Calculated properties

r2SCAN+rVV10 run on PoSn (space group Fm-3m, cubic) finished: enthalpy of formation = -0.14 eV atom⁻¹
DFT-r2SCAN run on AuNi2Pd2 (space group P-3m1, trigonal) finished: magnetic moment = 0.00 Bohr magnetons per atom
DFT-r2SCAN run on rock-salt MnN (space group Fm-3m) finished: mean atomic volume = 9.2 Å^3/atom
DFT-r2SCAN run on D019 Co3Ti finished: enthalpy of formation = -0.11 eV atom⁻¹
r2SCAN+rVV10 run on Bi2WTe5 (space group P-1) finished: calculated band-gap energy = 0.00 eV
DFT-r2SCAN run on NiRb2Se3 (space group Pnma, orthorhombic) finished: enthalpy of formation = -0.89 eV atom⁻¹
r2SCAN+U run on lithium nickel oxide (space group Cc, monoclinic) finished: calculated band-gap energy = 0.53 eV; vs experiment: LiNiO2 (R-3m): band gap 0.4 eV (powder)
r2SCAN+rVV10 run on H5In2O10Tl3 (5 1 0) surface (space group Pmn21, orthorhombic) finished: specific surface energy = 0.98 J/m^2
r2SCAN+rVV10 run on ruthenium trioxide (space group Pm-3m, cubic) finished: calculated band-gap energy = 0.00 eV
r2SCAN+U run on Ni3TiO5 (space group P3) finished: mean atomic volume = 9.7 Å^3/atom
DFT-r2SCAN run on NbMnAuSnSi (space group Cm) finished: density = 8.65 g/cc, E_compound − E_competing phases = 135 meV atom⁻¹, E_coh = 4.49 eV atom⁻¹, total density of states (TDOS) at EF = 0.39 per eV per atom
DFT-r2SCAN run on O4Zn2Zr (space group Pc, monoclinic) finished: calculated band-gap energy = 1.80 eV